First-principles data

Q: What does DFT-LDA give for CdCl2-type MnCl<sub>2</sub> (remark: not the ground state; without LO-TO splitting)?
A: The highest-frequency Γ mode without LO–TO splitting is 264 1/cm.
In experiments on it, the highest zone-centre phonon is 234.5 cm⁻¹ (298 K, A1g mode, Raman).

Q: What does DFT (PBE) give for HfTiFe<sub>2</sub>H<sub>2</sub> (space group No. 38) (-0.8% biaxial strain parallel to (001))?
A: The volume per atom is 10 Å^3/atom.

Q: What does DFT (PBEsol) give for wurtzite ZnTe (space group No. 186)?
A: The softest optical mode frequency at q = 0 (negative if unstable) is 44.40 1/cm.

Q: What does DFT (r2SCAN) give for SrGaSnH (space group No. 156)?
A: The softest optical mode frequency at q = 0 (negative if unstable) is 102.9 1/cm.

Q: What does DFT (PBEsol) give for andalusite (Al<sub>2</sub>SiO<sub>5</sub>) ([001] axis strained uniaxially by +1.5%)?
A: The hole effective mass m<sub>h</sub>* harmonically averaged over directions is 3.106 m_e, the E(ε) − E(0) is 1.943 meV/atom and the axial stress under uniaxial loading (tensile positive) is 4.006 GPa.

Task: estimate the DFT (r2SCAN) result for antiperovskite Fe<sub>3</sub>GaN (space group No. 221) (remark: without LO-TO splitting).
Answer: highest-frequency Γ mode without LO–TO splitting 638 1/cm

Q: What does SevenNet-0 (machine-learned potential) give for Ga<sub>4</sub>Al<sub>2</sub>P<sub>3</sub>As<sub>3</sub> (space group No. 115)?
A: The softest optical mode frequency at q = 0 (negative if unstable) is 53.77 1/cm.

Task: estimate the DFT (r2SCAN) result for a sheet of SnSe2.
Answer: heat of formation -0.4 eV atom⁻¹

Q: What does rev-vdW-DF2 give for NiAl<sub>3</sub> (space group No. 166) (-1.5% biaxial strain parallel to (0001))?
A: The density of states within about 0.2 eV of the Fermi energy is 0.307 states/eV per atom and the average band velocity magnitude at E<sub>F</sub> is 7.486 10⁵ m/s.

Task: estimate the DFT (PBEsol) result for ordered Sn<sub>0.25</sub>Si<sub>0.25</sub>Ge<sub>0.5</sub> (space group No. 115).
Answer: volume per atom 25 Å^3/atom

Task: estimate the PBE+U result for SrV2P4O14 (space group P-1).
Answer: heat of formation -2.9 eV atom⁻¹

Task: estimate the HSE06@PBE result for Ta<sub>2</sub>O<sub>5</sub> (space group No. 25).
Answer: calculated minimum vertical band gap 4.415 eV
Measurements on Ta2O5 (Amm2) find a band gap of 4.0 eV (powder, diffuse reflectance).

Task: estimate the revPBE result for rock-salt ZrN (space group Fm-3m).
Answer: density of states within about 0.2 eV of the Fermi energy 0.343 states/eV per atom and average band velocity magnitude at E<sub>F</sub> 9.964 10⁵ m/s

Q: What does DFT (r2SCAN) give for Au<sub>2</sub>Ge<sub>2</sub>S<sub>5</sub> (space group No. 164)?
A: The calculated VBM–CBM gap is 0.0 eV.

Q: What does PET-OMat-S (machine-learned potential) give for HfZr<sub>2</sub>NbO<sub>8</sub> (space group No. 25) (+2.4% biaxial strain parallel to (001))?
A: The E(ε) − E(0) is 20.67 meV/atom and the direction-averaged in-plane stress σ<sub>ip</sub> (positive for tension) is 11.82 GPa.

Task: estimate the HSE06@PBE result for moissanite-6H (SiC) (+1.2% biaxial strain parallel to (11-20)).
Answer: calculated minimum vertical band gap 4.112 eV
Experimentally, unstrained SiC (cubic, F-43m) has a smallest direct gap of 6.0 eV (300 K).